LiGaAsCl (I212121, #24), pressurized to 6 GPa by PBE (remark: without LO-TO splitting) → highest optical phonon frequency at Γ 442 1/cm
YGaN2 (P3m1, #156) by SevenNet-l3i5 (machine-learned potential) (remark: without LO-TO splitting) → highest optical phonon frequency at Γ 596 1/cm
LiScO2 (P41212, #92) by PBEsol (remark: without LO-TO splitting) → highest optical phonon frequency at Γ 693 1/cm
CuAu-ordered GaAlAs2 (P-4m2), +1% uniaxial strain along [001] by GFN1-xTB (tight binding) (remark: without LO-TO splitting) → highest optical phonon frequency at Γ 328 1/cm
InS (C2/m), +1% biaxial strain in the (001) plane, other dimensions held by revPBE+D3(BJ) (remark: without LO-TO splitting) → highest optical phonon frequency at Γ 291 1/cm [experiment: unstrained InS (Pnnm): highest zone-centre phonon = 317.6 cm⁻¹ (single crystal, 300 K, Raman scattering)]
MgHg3S2Te2 (P3m1) by PET-OMAD-S (machine-learned potential) (remark: without LO-TO splitting) → highest optical phonon frequency at Γ 333 1/cm
cubic antiperovskite Ca3SnO by optB86b-vdW (remark: without LO-TO splitting) → highest optical phonon frequency at Γ 304 1/cm
InGaN2 (R3m) by PBEsol (remark: without LO-TO splitting) → highest optical phonon frequency at Γ 647 1/cm
WMoSe4 (P-6m2, #187), biaxial ε_∥ = +1.2%, (0001) plane by GFN1-xTB (tight binding) (remark: without LO-TO splitting) → highest optical phonon frequency at Γ 300 1/cm
SbGa2AlP4 (P-4m2) by MACE-MPA-0 (machine-learned potential) (remark: without LO-TO splitting) → highest optical phonon frequency at Γ 405 1/cm
SrAl2PbO6 (P4/mmm, #123) by MACE-MPA-0 (machine-learned potential) (remark: without LO-TO splitting) → highest optical phonon frequency at Γ 576 1/cm
MgCdTe2 (R3m, #160) by PBE (remark: without LO-TO splitting) → highest optical phonon frequency at Γ 240 1/cm
Pb2SSe, two-dimensional (2D) nanosheet, +2% in-plane uniaxial strain perpendicular to the shortest lattice vector by PBE (remark: without LO-TO splitting) → highest optical phonon frequency at Γ 237 1/cm
rocksalt HfN (Fm-3m, #225), +2.25% (001) biaxial strain, out-of-plane dimension fixed by PBE (remark: without LO-TO splitting) → highest optical phonon frequency at Γ 476 1/cm
HgZnSSe (R3m, #160) by PBE (remark: without LO-TO splitting) → highest optical phonon frequency at Γ 278 1/cm
ZrSnS4 (Cmmm, #65) by PET-OMat-S (machine-learned potential) (remark: without LO-TO splitting) → highest optical phonon frequency at Γ 364 1/cm
RuCu (P4/mmm, #123) by MACE-MPA-0 (machine-learned potential) (remark: without LO-TO splitting) → highest optical phonon frequency at Γ 220 1/cm
C, two-dimensional (2D) nanosheet, -1.2% in-plane biaxial strain by LDA (remark: without LO-TO splitting) → highest optical phonon frequency at Γ 1698 1/cm
In2AlAs3 (I-4m2) by rev-vdW-DF2 (remark: without LO-TO splitting) → highest optical phonon frequency at Γ 335 1/cm
ScAlN2 (R-3m), +1% biaxial strain in the (11-20) plane by vdW-DF-cx (remark: without LO-TO splitting) → highest optical phonon frequency at Γ 670 1/cm
TlAgNiF4 (I4mm, #107) by PET-OMat-S (machine-learned potential) (remark: without LO-TO splitting) → highest optical phonon frequency at Γ 418 1/cm
B1 YBi by LDA (remark: without LO-TO splitting) → highest optical phonon frequency at Γ 152 1/cm
tetragonal LaC2 (I4/mmm, #139), pressurized to 8 GPa by SevenNet-0 (machine-learned potential) (remark: without LO-TO splitting) → highest optical phonon frequency at Γ 1673 1/cm
ScAlO3 (R32, #155) by SevenNet-l3i5 (machine-learned potential) (remark: without LO-TO splitting) → highest optical phonon frequency at Γ 670 1/cm